Computed values

compound; symmetry; case; method; remark; result; expt.
ScAl2B3N6; P-6m2, No. 187; -; rVV10; -; calculated energy band gap 0.00 eV; -
ordered AlP0.8As0.2; I-4, No. 82; under uniaxial strain of -1.2% in the [001] direction; r²SCAN; -; volume 20.8 A^3/atom; -
ZnCo2Mn2O8; C2; -; PBE+U; -; enthalpy of formation -1.55 eV/atom; -
GaN; -; P = 10 GPa; GGA-PBE; doubtful: it includes the strain energy of another functional's geometry; enthalpy difference with respect to the P63/mmc structure -223.9 meV atom⁻¹; -
In; Fm-3m; -; GGA-PBEsol; -; volume 25.5 A^3/atom; In (I4/mmm): volume 26.02 Å³/atom (diffraction)
alpha-quartz GeO2; P3221, No. 154; -; HSE03; -; calculated direct band gap 5.104 eV; band gap 6.6 eV (hexagonal, quartz type)
AlV3O6; R3; -; GGA-PBE; -; "lattice parameter a 4.971 Å; lattice parameter c 13.81 Å; mass per unit volume 4.649 g/cm^3; average nearest-neighbor distance 1.938 Å; minimum distance from Al to its nearest neighbors 1.873 Å; maximum distance from Al to its first-shell neighbors 2.004 Å"; -
Sn3SiC4; P-43m; -; GGA-PBEsol; -; "lattice parameter a 4.858 Å; mass per unit volume 6.262 g/cm^3; average nearest-neighbor distance 2.018 Å; minimum distance from C to its nearest neighbors 1.928 Å; maximum distance from C to its first-shell neighbors 2.168 Å"; -
ordered MoS0.25Se1.75; Cm, No. 8; -; GFN1-xTB (tight binding); doubtful: it relaxed to a cell whose proportions differ from the given one's by over 8%; hole effective mass (harmonic mean over directions) 1.242 m_e; -
rhombohedral RbGeI3; R3m, No. 160; -; DFT-LDA; doubtful: the gap is so narrow that the bands may be crossed or inverted; calculated direct band gap 0.080 eV; -
Zr3WMo2N6; P3m1; at 10 GPa; r²SCAN; -; ΔV/V -3.192 %; -
Mn3PtNi2Sb3; P3m1, No. 156; (0001) in-plane biaxial strain of -2%; GGA-PBEsol; -; net spin moment 1.33 Bohr magnetons per atom; -